Simulation summary

PET-OMat-S (machine-learned potential) run on W₃Mo (space group Fm-3m, no. 225), neutral antisite molybdenum on the tungsten sublattice (next to 4 Mo and 4 W), supercell of 32 atoms, under molybdenum-rich conditions finished: E_f = 0.0 eV
HSE06 run on LuVO4 (space group C2/c), In substituting for V, 1 in 4 finished: calculated largest gap near E_F = 1.956 eV, calculated highest occupied to lowest unoccupied eigenvalue gap = 1.956 eV, net spin magnetic moment per cell = 2 Bohr magnetons, maximum site-projected spin moment = 0.723 Bohr magnetons; vs experiment: undoped LuVO4 (I41/amd): band gap 3.76 eV (optical absorption)
PBEsol run on ferrous pseudobrookite (iron dititanate), (001) slab, 20.0 Å thick layer finished: work function φ = 3.7 eV
HISS run on SrCaBi6 (space group P4/mmm) (remark: doubtful) finished: density of electronic states g(E) within roughly 0.4 eV on either side of the Fermi level = 0.467 states/eV per atom
r²SCAN run on Pb₆Sn₂Se₇Te (space group Pm, no. 6), neutral selenium vacancy (site 1 of 7), 32-atom supercell, referenced to the pure elements finished: E_f = 2.6 eV
PBE0 run on Bi2CuO4 (space group P4/ncc), Si substituting for Cu, 1 in 4 (remark: not the ground state; doubtful) finished: calculated largest gap near E_F = 2.040 eV; vs experiment: undoped Bi2CuO4 (P4/ncc): band gap 1.75 eV
HSE06 run on GaAl₅Sb₆ (space group Pmm2, no. 25), neutral antimony vacancy (site 4 of 4), supercell size: 48 atoms (remark: doubtful: a missing or small moment may come from starting with too little spin, or none) finished: calculated largest gap near E_F = 0.368 eV, calculated highest occupied to lowest unoccupied eigenvalue gap = 0.000 eV
HSE06 run on HP-bismuth oxide (space group P31c, no. 159) finished: calculated largest gap near E_F = 2.731 eV, calculated highest occupied to lowest unoccupied eigenvalue gap = 2.731 eV; vs experiment: Bi2O3 (tetragonal): band gap 2.78 eV
r²SCAN run on ZrIn₂Ga (space group I4/mmm, no. 139), neutral antisite zirconium on the indium sublattice, 36-atom supercell, referenced to the pure elements finished: E_f = 0.7 eV
PBEsol run on Pd₄Sn (space group Fdd2, no. 43), neutral palladium vacancy (13-fold site), supercell of 30 atoms, under palladium-rich conditions finished: E_f = 1.1 eV
r²SCAN run on Ti₅Ga₁₁ (space group P4mm, no. 99), substitutional cadmium on the gallium site (site 7 of 7), 4.55% Cd substitution finished: density of electronic states g(E) within roughly 0.4 eV on either side of the Fermi level = 0.377 states/eV per atom
r2SCAN+D3(BJ) run on Pt₅S₅Se₃Te₂ (space group P3m1, no. 156), substitutional iodine on the selenium site (site 1 of 3), 1 out of 9 finished: lattice parameter along the a axis = 3.714 Å, cell parameter along the c axis = 25.83 Å, average distance from the dopant site to its 3 nearest neighbors = 2.755 Å, relative change in volume per atom = 1.565 %